Computed values

| Compound | Symmetry | Functional | Remark | Result | lab value |
|---|---|---|---|---|---|
| monoclinic CdMg2Te3 | Cc | r2SCAN | - | phononic thermal conductivity κph parallel to the crystallographic a axis at room temperature from the BTE at the r2SCAN level 5.13 W m⁻¹ K⁻¹; κL along b at room temperature (r2SCAN, phonon BTE) 4.70 W m⁻¹ K⁻¹; c-axis κ_lat at room temperature from first-principles Boltzmann transport (r²SCAN) 5.28 W m⁻¹ K⁻¹; MFP below which phonons contribute 50% of κ_lat at room temperature (r²SCAN, BTE) 169.3 nm; isotope-pure κph at room temperature, averaged over directions (BTE, r2SCAN) 5.05 W m⁻¹ K⁻¹; four-phonon contribution to the total scattering rate of heat-carrying phonons at room temperature (BTE, r2SCAN) 17.5 % | - |
| rhombohedral ordered Hg0.5Zn0.5Se0.5S0.5 | R3m | r2SCAN+rVV10 | - | phononic thermal conductivity κph parallel to the crystallographic a axis at room temperature from the BTE at the r2SCAN level 2.06 W m⁻¹ K⁻¹; κL along b at room temperature (r2SCAN, phonon BTE) 2.06 W m⁻¹ K⁻¹; c-axis κ_lat at room temperature from first-principles Boltzmann transport (r²SCAN) 0.98 W m⁻¹ K⁻¹; MFP below which phonons contribute 50% of κ_lat at room temperature (r²SCAN, BTE) 11.1 nm; isotope-pure κph at room temperature, averaged over directions (BTE, r2SCAN) 1.73 W m⁻¹ K⁻¹; four-phonon contribution to the total scattering rate of heat-carrying phonons at room temperature (BTE, r2SCAN) 35.8 % | - |
| monoclinic Cu2Te3Y | C2/m | r2SCAN | without scattering by electrons | phononic thermal conductivity κph parallel to the crystallographic a axis at room temperature from the BTE at the r2SCAN level 1.19 W m⁻¹ K⁻¹; κL along b at room temperature (r2SCAN, phonon BTE) 2.01 W m⁻¹ K⁻¹; c-axis κ_lat at room temperature from first-principles Boltzmann transport (r²SCAN) 0.81 W m⁻¹ K⁻¹; isotope-pure κph at room temperature, averaged over directions (BTE, r2SCAN) 1.36 W m⁻¹ K⁻¹; r2SCAN Boltzmann-transport lattice thermal conductivity κl along the best-conducting direction at room temperature 2.01 W m⁻¹ K⁻¹ | - |
| orthorhombic AsPSiZn | I212121 | r2SCAN | - | phononic thermal conductivity κph parallel to the crystallographic a axis at room temperature from the BTE at the r2SCAN level 20.73 W m⁻¹ K⁻¹; κL along b at room temperature (r2SCAN, phonon BTE) 20.52 W m⁻¹ K⁻¹; c-axis κ_lat at room temperature from first-principles Boltzmann transport (r²SCAN) 18.49 W m⁻¹ K⁻¹; MFP below which phonons contribute 50% of κ_lat at room temperature (r²SCAN, BTE) 322.5 nm; isotope-pure κph at room temperature, averaged over directions (BTE, r2SCAN) 20.58 W m⁻¹ K⁻¹; four-phonon contribution to the total scattering rate of heat-carrying phonons at room temperature (BTE, r2SCAN) 6.3 % | - |
| zircon-type GdO4V | - | r2SCAN | without scattering by spins | phononic thermal conductivity κph parallel to the crystallographic a axis at room temperature from the BTE at the r2SCAN level 7.51 W m⁻¹ K⁻¹; κL along b at room temperature (r2SCAN, phonon BTE) 7.51 W m⁻¹ K⁻¹; c-axis κ_lat at room temperature from first-principles Boltzmann transport (r²SCAN) 9.30 W m⁻¹ K⁻¹; isotope-pure κph at room temperature, averaged over directions (BTE, r2SCAN) 8.14 W m⁻¹ K⁻¹; r2SCAN Boltzmann-transport lattice thermal conductivity κl along the best-conducting direction at room temperature 9.30 W m⁻¹ K⁻¹ | thermal conductivity 8.5 W/(m K) (in the basal plane, 295 K, quasi-one-dimensional flash method), thermal conductivity 9.5 W/(m K) (single crystal, along c, undoped, approximate literature average) |
| monoclinic Ba2GaGeP | P21/m | r2SCAN | - | phononic thermal conductivity κph parallel to the crystallographic a axis at room temperature from the BTE at the r2SCAN level 1.16 W m⁻¹ K⁻¹; κL along b at room temperature (r2SCAN, phonon BTE) 3.38 W m⁻¹ K⁻¹; c-axis κ_lat at room temperature from first-principles Boltzmann transport (r²SCAN) 1.28 W m⁻¹ K⁻¹; MFP below which phonons contribute 50% of κ_lat at room temperature (r²SCAN, BTE) 21.6 nm; isotope-pure κph at room temperature, averaged over directions (BTE, r2SCAN) 1.98 W m⁻¹ K⁻¹; four-phonon contribution to the total scattering rate of heat-carrying phonons at room temperature (BTE, r2SCAN) 11.3 % | - |
| tetragonal CuInSiTe4 | I-4 | r2SCAN | - | phononic thermal conductivity κph parallel to the crystallographic a axis at room temperature from the BTE at the r2SCAN level 3.60 W m⁻¹ K⁻¹; κL along b at room temperature (r2SCAN, phonon BTE) 3.60 W m⁻¹ K⁻¹; c-axis κ_lat at room temperature from first-principles Boltzmann transport (r²SCAN) 5.32 W m⁻¹ K⁻¹; MFP below which phonons contribute 50% of κ_lat at room temperature (r²SCAN, BTE) 95.1 nm; isotope-pure κph at room temperature, averaged over directions (BTE, r2SCAN) 4.23 W m⁻¹ K⁻¹; four-phonon contribution to the total scattering rate of heat-carrying phonons at room temperature (BTE, r2SCAN) 11.5 % | - |
| wurtsalt ZnZrN2 | P3m1 | r2SCAN | - | phononic thermal conductivity κph parallel to the crystallographic a axis at room temperature from the BTE at the r2SCAN level 8.31 W m⁻¹ K⁻¹; κL along b at room temperature (r2SCAN, phonon BTE) 8.31 W m⁻¹ K⁻¹; c-axis κ_lat at room temperature from first-principles Boltzmann transport (r²SCAN) 7.46 W m⁻¹ K⁻¹; MFP below which phonons contribute 50% of κ_lat at room temperature (r²SCAN, BTE) 20.9 nm; isotope-pure κph at room temperature, averaged over directions (BTE, r2SCAN) 8.21 W m⁻¹ K⁻¹; four-phonon contribution to the total scattering rate of heat-carrying phonons at room temperature (BTE, r2SCAN) 10.0 % | - |
| orthorhombic CdK2O2 | Pbcn | r2SCAN | - | phononic thermal conductivity κph parallel to the crystallographic a axis at room temperature from the BTE at the r2SCAN level 1.37 W m⁻¹ K⁻¹; κL along b at room temperature (r2SCAN, phonon BTE) 1.79 W m⁻¹ K⁻¹; c-axis κ_lat at room temperature from first-principles Boltzmann transport (r²SCAN) 2.41 W m⁻¹ K⁻¹; MFP below which phonons contribute 50% of κ_lat at room temperature (r²SCAN, BTE) 22.8 nm; isotope-pure κph at room temperature, averaged over directions (BTE, r2SCAN) 1.86 W m⁻¹ K⁻¹; four-phonon contribution to the total scattering rate of heat-carrying phonons at room temperature (BTE, r2SCAN) 10.0 % | - |
| orthorhombic N2SiZn | - | r2SCAN | - | phononic thermal conductivity κph parallel to the crystallographic a axis at room temperature from the BTE at the r2SCAN level 49.51 W m⁻¹ K⁻¹; κL along b at room temperature (r2SCAN, phonon BTE) 52.51 W m⁻¹ K⁻¹; c-axis κ_lat at room temperature from first-principles Boltzmann transport (r²SCAN) 61.84 W m⁻¹ K⁻¹; MFP below which phonons contribute 50% of κ_lat at room temperature (r²SCAN, BTE) 691.2 nm; isotope-pure κph at room temperature, averaged over directions (BTE, r2SCAN) 56.49 W m⁻¹ K⁻¹; four-phonon contribution to the total scattering rate of heat-carrying phonons at room temperature (BTE, r2SCAN) 3.8 % | - |
| monoclinic CdCu2SeSnTe3 | Cm | r2SCAN+rVV10 | - | phononic thermal conductivity κph parallel to the crystallographic a axis at room temperature from the BTE at the r2SCAN level 4.64 W m⁻¹ K⁻¹; κL along b at room temperature (r2SCAN, phonon BTE) 4.60 W m⁻¹ K⁻¹; c-axis κ_lat at room temperature from first-principles Boltzmann transport (r²SCAN) 4.13 W m⁻¹ K⁻¹; MFP below which phonons contribute 50% of κ_lat at room temperature (r²SCAN, BTE) 114.2 nm; isotope-pure κph at room temperature, averaged over directions (BTE, r2SCAN) 4.42 W m⁻¹ K⁻¹; four-phonon contribution to the total scattering rate of heat-carrying phonons at room temperature (BTE, r2SCAN) 16.3 % | - |
| hexagonal Ca2Lu6O12Sr | P-6 | r2SCAN | - | phononic thermal conductivity κph parallel to the crystallographic a axis at room temperature from the BTE at the r2SCAN level 1.39 W m⁻¹ K⁻¹; κL along b at room temperature (r2SCAN, phonon BTE) 1.39 W m⁻¹ K⁻¹; c-axis κ_lat at room temperature from first-principles Boltzmann transport (r²SCAN) 3.87 W m⁻¹ K⁻¹; MFP below which phonons contribute 50% of κ_lat at room temperature (r²SCAN, BTE) 6.6 nm; isotope-pure κph at room temperature, averaged over directions (BTE, r2SCAN) 2.22 W m⁻¹ K⁻¹; four-phonon contribution to the total scattering rate of heat-carrying phonons at room temperature (BTE, r2SCAN) 11.7 % | - |